Calculated properties

In the lab, AgGaSe2 (I-42d) shows a band gap of 1.83 eV (chalcopyrite, 300 K). At the DD-RSH-CAM level, chalcopyrite silver selenogallate shows a calculated widest gap near the Fermi level of 1.761 eV and a calculated gap between filled and empty levels of 1.761 eV. According to r2SCAN+SOC, AlCuLaSi2 (No. 119) has a density of states within about 0.2 eV of the Fermi level of 0.403 states/eV per atom. At the HSE06 hybrid DFT level, a (11-20)-oriented Sc2AsSe surface (No. 166) (9.5-Å-thick slab) shows a density of states within about 0.2 eV of the Fermi level of 0.377 states/eV per atom. According to DFT (PBEsol), a neutral N-site vacancy (V_{N}) (next to 1 Ga, 4 In and 1 Sc) in GaIn3Sc2N6 (No. 12) (36-atom simulation cell, with respect to the elemental phases) has a defect formation energy of 1.6 eV. According to SevenNet-l3i5 (machine-learned potential), BaAsF (No. 63) has an energy of formation of -2.3 eV per atom. Experiment gives bulk SiO2 (P42/mnm) an optical gap of 8.75 eV (single crystal, 290 K, optical absorption threshold). At the PBEsol+D3(BJ) level, the (101) surface of α-cristobalite SiO2 (P41212) (12.3 Å film) shows a calculated smallest direct gap of 5.786 eV. According to HISS, the (100) surface of Ni3Sb (I4/mmm) (9.2 Å film) (remark: doubtful: it includes the strain energy of another functional's geometry) has a surface energy of 1.9 J/m². In the lab, undoped NaAuI4O12 (P1) shows a band gap of 2.6 eV. At the HSE06 hybrid DFT level, Ge substituting for I (site 2 of 4) in NaAuI4O12 (P1) (1 in 8) shows a calculated widest gap near the Fermi level of 1.725 eV, a calculated gap between filled and empty levels of 1.725 eV, a net spin moment of the cell of 1 μB and a largest spin moment on one atom of 0.293 μB.